Computed values

With GGA-PBEsol, we obtain for CsCl-type LaAg (Pm-3m) a V/N of 26.4 Å³/atom. When it is measured, the volume is 26.58 Å³/atom (diffraction).
Calculations on CrP4 (C2/c) with r2SCAN0 yield a V/N of 15.9 Å³/atom.
With r2SCAN0, we obtain for L21 Pd2HfIn a V/N of 17.4 Å³/atom.
With RPBE, we obtain for crocoite (lead chromate) (remark: it relaxed far from the starting structure) a V/N of 17.6 Å³/atom. Experiment gives it a volume of 14.62 Å³/atom (diffraction).
Calculations on orthorhombic potassium thioantimonate with HSE06+D3 yield a V/N of 27.1 Å³/atom. Experiment gives it a volume of 29.12 Å³/atom (diffraction).
With r2SCAN+D3, we obtain for yttrium hexaboride (YB6) (Pm-3m, no. 221) a V/N of 9.7 Å³/atom.
With B3LYP, we obtain for RhGe (Pnma) a V/N of 15.8 Å³/atom. Experimentally, it has a volume of 15.01 Å³/atom (diffraction).
Calculations on Ga4 Ge1 Pb4 S12 (P-421c, no. 114) with r2SCAN-L yield a V/N of 24.1 Å³/atom. Experiment gives it a volume of 23.43 Å³/atom (293 K, diffraction).
Calculations on Pd3Si (Pnma) with revTPSS yield a V/N of 14.2 Å³/atom.
With r²SCAN, we obtain for pyrite-type platinum diarsenide a V/N of 18.1 Å³/atom. When it is measured, the volume is 17.70 Å³/atom (diffraction).
With revTPSS, we obtain for Cu1 K2 Nb1 S4 (Fddd, no. 70) a V/N of 26.8 Å³/atom. Experiment gives Cu1 K2 Nb1 S4 (Fddd) a volume of 26.50 Å³/atom (diffraction).
Calculations on sodium peroxide (Na2O2) (P-62m, no. 189) with r²SCAN yield a V/N of 12.3 Å³/atom. In the lab, Na2O2 (P-62m) shows a volume of 12.40 Å³/atom (diffraction).